| Crystal | Symmetry | System | Method | Remark | Result | measured |
|---|---|---|---|---|---|---|
| monoclinic Ga₃In₂Sb₅ | #5 | - | r2SCAN+SOC | - | lowest ω_opt(Γ) (< 0 if imaginary) 59.07 1/cm | - |
| orthorhombic HfN₄TiZr₂ | #25 | - | PBE | - | formation enthalpy -1.66 eV atom⁻¹ | - |
| orthorhombic AlB₂N₂P | #44 | (001) in-plane biaxial strain of -2.4% | PBEsol | - | mean atomic volume 12.6 Å3/atom | - |
| rhombohedral AlO₆ScY₂ | #148 | - | rSCAN | - | mean atomic volume 11.3 Å3/atom | - |
| rhombohedral AlB₂N₄Sc | #160 | - | PBEsol | - | hole effective mass (harmonic mean over directions) 0.759 m_e | - |
| tetragonal LaMn₂Si₂ | #139 | (001) in-plane biaxial strain of -3% | PBEsol | - | mean atomic volume 16.1 Å3/atom | unstrained LaMn2Si2 (I4/mmm): volume = 18.03 Å³/atom (diffraction) |
| trigonal Al₂GaInSe₆ | #164 | - | r²SCAN | - | density 4.881 g/cm3; mean nearest-neighbour (NN) spacing 2.521 Å; unit-cell edge length a 3.858 Å; cell parameter along the c axis 18.80 Å; mean distance d_avg of the 5 nearest atoms from the Al site 2.706 Å | - |
| BaSrZrTiO6 | Pmm2 | - | LDA | - | static k value 67.3 | - |
| rhombohedral Al₄As₃P | #160 | (0001) in-plane biaxial strain of +1.5% | PBEsol | - | mean atomic volume 22.8 Å3/atom | - |
| PtPd4 | R-3m | +2% uniaxial strain along [0001] | AM05 | - | average DOS within approximately ±0.2 eV of the Fermi level 1.991 states/eV per atom | - |
| trigonal Se₈Sn₃Zr | #164 | (0001) in-plane biaxial strain of +1.5%, no out-of-plane cell relaxation | rVV10 | - | mean nearest-neighbour (NN) spacing 2.784 Å; minimum first-shell coordination distance d_min of Se 2.756 Å; longest Se bond length in the first coordination shell 2.794 Å | - |
| tetragonal IO₂SbTh₂ | #99 | - | r²SCAN | doubtful: it relaxed to a cell whose proportions differ from the given one's by over 8% | mean atomic volume 24.9 Å3/atom | - |